As measured, SrSn2Se4 (Fdd2) has a volume of 28.99 Å³/atom (293 K, diffraction). With DFT (LDA), we obtain for orthorhombic SrSn₂Se₄ [Fdd2, No. 43] (remark: it relaxed far from the starting structure) a volume of 27.7 Å³ per atom.

As measured, TiNi3 (P63/mmc) has a volume of 11.67 Å³/atom (diffraction). Calculations on eta-TiNi3 [P63/mmc] with hybrid DFT (HSE06) yield a volume of 11.3 Å³ per atom.